BiGaHfNi₂Ti [No. 43] was studied in HSE06, where its average distance between Ti and its 10 nearest neighbours equals 2.792 Å.
Within HLE17, the (110) surface of Zr2AgIn [P4/mmm] (8.8 Å film) (remark: doubtful) is found to have a density of electronic states g(E) within roughly 0.2 eV on either side of the Fermi level of 1.369 states/eV per atom.
Within r2SCAN, Cd₂HgS₆Zn₃ [No. 156] is found to have a computed width of the largest electronic gap close to E_F of 1.278 eV and a computed HOMO-LUMO gap of 1.278 eV.
A neutral Cr-on-W antisite in WCrB [Pnma] (24-atom cell) was studied in r2SCAN, where its density of electronic states g(E) within roughly 0.4 eV on either side of the Fermi level equals 0.644 states/eV per atom.
Au₉Ca₃Sn₂ [No. 12] was studied in r2SCAN+D3(BJ), where its density of electronic states g(E) within roughly 0.4 eV on either side of the Fermi level equals 0.352 states/eV per atom.
Within PBEsol, GeMnNi [No. 62] is found to have a density of electronic states g(E) within roughly 0.4 eV on either side of the Fermi level of 0.520 states/eV per atom, a DOS spin polarization near E_F of -39.93 % and a maximum spin magnetic moment on a single atom of 2.875 Bohr magnetons.
Within HSE06+D3, a two-dimensional (2D) nanosheet of CdI₆Sn₂ [No. 12] (1 layer thick) is found to have a computed minimum direct energy gap of 2.912 eV.
A (100) slab of CrB-type GeY [No. 63] (6.4-Å-thick slab) was studied in r2SCAN+rVV10 (remark: doubtful: it includes the strain energy of another functional's geometry), where its γ_surf equals 1.8 J/m^2.
Al₅HfRh₂ [No. 139] was studied in HSE06, where its density of electronic states g(E) within roughly 0.4 eV on either side of the Fermi level equals 0.307 states/eV per atom.
A (101) slab of PtRu₄Sc₅ [No. 123] (12.5-Å-thick slab) was studied in LDA (remark: doubtful: it includes the strain energy of another functional's geometry), where its γ_surf equals 2.6 J/m^2.
As₄Cu₃MgSr₂ [No. 115] was studied in PBEsol, where its density of electronic states g(E) within roughly 0.4 eV on either side of the Fermi level equals 0.163 states/eV per atom.
Within LDA, a neutral O vacancy (next to 1 Ti) in tetragonal BaTiO3 [P4mm] (30-atom cell) (remark: doubtful: the moment doesn't fit the electron count, so bands are partly filled on this k-mesh) is found to have a net spin magnetisation per cell of 1.066 Bohr magnetons and a maximum spin magnetic moment on a single atom of 0.153 Bohr magnetons.
BiCa₂MnO₆ [No. 12] was studied in r2SCAN (remark: not the ground state), where its formation energy from the elements equals -2.2 eV/atom.
Within PET-MAD-S 1.6 (machine-learned potential), ZnGeN₂ (zinc germanium nitride) [No. 160] (remark: without LO-TO splitting) is found to have a maximum zone-center phonon frequency (no LO-TO splitting) of 800 cm^-1. In the lab, ZnGeN2 (Pna21) shows a highest zone-centre phonon of 785.9 cm⁻¹ (single crystal, polarized micro-Raman).
Within SevenNet-0 (machine-learned potential), SnSi2Ge3 [C2/m] is found to have a formation energy from the elements of 0.1 eV/atom.
Within vdW-DF-cx, rhodium on a lattice site (site 3 of 3) in open-framework silicon (Si24) (1 in every 36 substituted) (remark: doubtful: the moment doesn't fit the electron count, so bands are partly filled on this k-mesh) is found to have a net spin magnetisation per cell of 0.763 Bohr magnetons and a maximum spin magnetic moment on a single atom of 0.155 Bohr magnetons.